{"compound": "InGaSSe", "space_group": "P3m1, no. 156", "method": "LDA", "calculated band gap [eV]": 0.41}
{"compound": "LuBiV2O8", "space_group": "I-4", "method": "HSEsol", "calculated band gap [eV]": 3.49}
{"compound": "TaPtAl2", "space_group": "I4/mmm, no. 139", "method": "WC", "calculated band gap [eV]": 0.00}
{"compound": "TaMoN2", "system": "(10-10) film, about 7 Å thick", "method": "PW91", "calculated band gap [eV]": 0.00}
{"compound": "Fe3Co2Pt", "space_group": "P2/m, no. 10", "method": "PW91", "calculated band gap [eV]": 0.00}
{"compound": "alpha-GeSe", "space_group": "Pnma, no. 62", "system": "two-dimensional (2D) nanosheet, 4L", "method": "LDA (VWN)", "calculated band gap [eV]": 0.80, "measured": "GeSe (Pnma): band gap 1.26 eV (nanostructure, 4 layers, diffuse reflectance)"}
{"compound": "WMoSi4", "space_group": "Cmmm, no. 65", "system": "(100)-oriented surface, 9.1 Å slab", "method": "r2SCAN", "calculated band gap [eV]": 0.00}
{"compound": "TiCo6Ge6", "space_group": "P6/mmm", "system": "(10-11) surface, 11.4 Å film", "method": "PBE", "calculated band gap [eV]": 0.00}
{"compound": "PdAu", "space_group": "R-3m, no. 166", "method": "PBEsol", "calculated band gap [eV]": 0.00}
{"compound": "beta-GaS", "system": "two-dimensional (2D) nanosheet, 3L", "method": "LDA", "calculated band gap [eV]": 1.73, "measured": "GaS (2H hexagonal, P63/mmc): band gap 2.7 eV (few layers, 5 layers, spectroscopic imaging ellipsometry)"}
{"compound": "VB2", "system": "thin film exposing the (11-20) face, ~8 Å thick, outermost V replaced by Mo", "method": "WC", "calculated band gap [eV]": 0.00}
{"compound": "Ti4VN5", "space_group": "Immm, no. 71", "system": "(001)-oriented surface, 7.4 Å slab", "method": "r2SCAN", "calculated band gap [eV]": 0.00}
{"compound": "BiSbI6", "space_group": "P312, no. 149", "system": "two-dimensional (2D) nanosheet, 2L", "method": "PBE0@PBE", "calculated band gap [eV]": 3.38}
{"compound": "rock salt TaC", "space_group": "Fm-3m, no. 225", "system": "(110)-oriented surface, 4.7 Å slab", "method": "r2SCAN", "calculated band gap [eV]": 0.00}
{"compound": "Pt4AlTlP3I3", "space_group": "P3m1, no. 156", "method": "PBE", "calculated band gap [eV]": 0.00}
{"compound": "AlScGaN3", "space_group": "I4mm", "system": "(110) surface, 6.5 Å film", "method": "vdW-DF", "calculated band gap [eV]": 1.58}
{"compound": "ZrSiO4", "system": "thin film exposing the (001) face, ~8 Å thick, outermost O replaced by Se", "method": "PBE", "calculated band gap [eV]": 0.32}
{"compound": "NaSbTe2", "space_group": "R-3m, no. 166", "system": "(11-20)-oriented surface, 10.9 Å slab", "method": "PBEsol", "calculated band gap [eV]": 0.53, "measured": "bulk NaSbTe2 (alloy, Fm-3m): band gap 0.47 eV"}
{"compound": "W2Mo", "space_group": "Fmmm, no. 69", "system": "(010)-oriented surface, 11.1 Å slab", "method": "LDA", "calculated band gap [eV]": 0.00}
{"compound": "Al4P2AsSb", "space_group": "R3m", "system": "(11-20) surface, 8.1 Å film", "method": "HSE06", "calculated band gap [eV]": 1.56}
{"compound": "Zr3Ru3VSi2", "space_group": "P-62m", "system": "(10-10) surface, 5.7 Å film", "method": "r2SCAN", "calculated band gap [eV]": 0.00}
{"compound": "InAlS3", "space_group": "R-3", "method": "PBE", "calculated band gap [eV]": 1.25}
{"compound": "Mg3SSeTe", "space_group": "P3m1, no. 156", "system": "(11-20)-oriented surface, 6.4 Å slab", "method": "PBE", "calculated band gap [eV]": 2.32}
{"compound": "NbTiGe2", "space_group": "Cmmm", "system": "(010) surface, 7.2 Å film", "method": "PBE", "calculated band gap [eV]": 0.00}
{"compound": "YSc2N3", "space_group": "Cmcm", "system": "(001) surface, 4.7 Å film", "method": "B3LYP", "calculated band gap [eV]": 2.15}
{"compound": "Sn3SeTe2", "space_group": "P-3m1", "method": "PBEsol", "calculated band gap [eV]": 0.00}
{"compound": "Sb2SeTe2", "space_group": "Pm, no. 6", "system": "two-dimensional (2D) nanosheet, number of layers: 1", "method": "HSE06@PBE", "calculated band gap [eV]": 1.06, "measured": "bulk Sb2SeTe2 (alloy, R-3m): band gap 0.38 eV (4.2 K, infrared transmission)"}
{"compound": "NaPtInPb", "space_group": "F-43m, no. 216", "system": "(110)-oriented surface, 4.9 Å slab", "method": "LDA", "calculated band gap [eV]": 0.00}
{"compound": "Ca2NBr", "space_group": "R-3m, no. 166", "system": "(11-20)-oriented surface, 3.7 Å slab", "method": "PBE+D4", "calculated band gap [eV]": 1.07}
{"compound": "cubic GaN", "system": "(110)-oriented surface, 6.3 Å slab", "method": "LDA", "calculated band gap [eV]": 1.69, "measured": "bulk GaN (zincblende, F-43m): band gap 3.3 eV (0 K, direct)"}
{"compound": "Li3As", "space_group": "Fm-3m, no. 225", "system": "(110)-oriented surface, 19.5 Å slab", "method": "HSE03", "calculated band gap [eV]": 1.64}
{"compound": "InGaS3", "space_group": "R3c, no. 161", "method": "HSE06@PBE", "calculated band gap [eV]": 1.29, "measured": "InGaS3 (P61): band gap 2.73 eV (imaging spectroscopic ellipsometry)"}